Computed values

Within hybrid DFT (HSE06), TiCuSr3O6 (C2/c) is found to have a theoretical band-gap energy of 3.3 eV.
cubic TiSrO3 was studied in DFT (r2SCAN) (remark: without LO-TO splitting), where its highest Γ-point phonon frequency equals 533 cm⁻¹. Experiment gives TiSrO3 (Pm-3m) a highest zone-centre phonon of 546 cm⁻¹ (cubic perovskite, earlier experimental reports).
Bi2O2S (Pnnm) was studied in N12, where its photon energy at which the absorption coefficient reaches 10 μm⁻¹ equals 2.075 eV, its reflectance at 589 nm equals 38.07 %, its refractive index at a wavelength of 589 nm equals 4.148, its absorption index k at 589 nm equals 0.537, its refractive index at a wavelength of 193 nm equals 1.235 and its absorption index k at 193 nm equals 2.016.
Within PET-MAD-S 1.6+D3(BJ) (machine-learned potential), C14H16N2O6 (P-1) (pressure: 4 GPa) is found to have an average volume per atom of 7 Å^3/atom.